First-principles data

We ran PBEsol on intermetallic ZrPtZn [P$\bar{6}$2m] and found that its V/N is 17.0 Å^3/atom. We ran r²SCAN+D3(BJ) on 1T-titanium diselenide and found that its V/N is 21.8 Å^3/atom. Measurements on it find a volume of 21.80 Å³/atom (diffraction).